Computed values

[TPSS] NbCuNi (Pma2) (remark: doubtful: it includes the strain energy of another functional's geometry): E_form = -0.04 eV atom⁻¹
[DFT-PBEsol] VMn₂ (Fd3̄m): E_form = -0.13 eV atom⁻¹
[DFT-HSE06] Nb₃Co₂Al₃ (P6̄2m): E_form = -0.29 eV atom⁻¹
[DFT-r2SCAN] PdSiS₂Te (C2/m) (remark: doubtful: it includes the strain energy of another functional's geometry): E_form = -0.49 eV atom⁻¹
[DFT-PBEsol] Co₂CuAl₄ (C2/m): E_form = -0.17 eV atom⁻¹
[SevenNet-l3i5 (machine-learned potential)] Zr₂HgAl (P4/mmm): E_form = -0.42 eV atom⁻¹
[DFT-PBEsol] CsMg2Sn2As3 (Pmmm): E_form = -0.31 eV atom⁻¹
[DFT-HSE06] Mn₂Ag₅Ga (Pbam) (remark: not the ground state): E_form = -0.02 eV atom⁻¹
[r²SCAN+D3(BJ)] NbW₃Se₅Te₃ (P3m1): E_form = -0.48 eV atom⁻¹
[r²SCAN+rVV10] VRh₇ (P6̄m2): E_form = -0.19 eV atom⁻¹
[DFT-PBEsol] V3Ni2GeSi4 (Amm2): E_form = -0.39 eV atom⁻¹
[DFT-r2SCAN] La4In3 (R-3): E_form = -0.56 eV atom⁻¹
[PET-MAD-S 1.6 (machine-learned potential)] Hf₆Sn₂As (P6̄2m): E_form = -0.54 eV atom⁻¹
[DFT-PBEsol] Ga3Al2N2As3 (Cm): E_form = -0.38 eV atom⁻¹
[PET-OMat-S (machine-learned potential)] BaCa₂Al₂Ga₂ (R3̄m): E_form = -0.31 eV atom⁻¹
[DFT-r2SCAN] Mg₂TiHg (P4/mmm): E_form = -0.05 eV atom⁻¹
[DFT-r2SCAN] YPd₂Ge₂ (P4/nmm): E_form = -0.81 eV atom⁻¹
[optPBE-vdW] Cd₂SSe (R3m): E_form = -0.48 eV atom⁻¹
[WC] Pt₂Si (P6₃/mmc) (remark: doubtful: it includes the strain energy of another functional's geometry): E_form = -0.47 eV atom⁻¹; vs measured: Pt2Si (I4/mmm): formation enthalpy -190 kJ/mol (298.15 K, calorimetry)
[DFT-PBEsol] Y₅LiIn₄ (P4/mmm): E_form = -0.45 eV atom⁻¹
[DFT-PBEsol] CoPtPdNi (P2/m): E_form = 0.03 eV atom⁻¹
[AM05] Co₃Al₄ (I4/mmm) (remark: doubtful: it includes the strain energy of another functional's geometry): E_form = -0.32 eV atom⁻¹
[DFT-PBEsol] BaMg₃O₄ (Cmmm): E_form = -2.36 eV atom⁻¹
[DFT-r2SCAN] InB4PSb4 (I-4): E_form = 0.29 eV atom⁻¹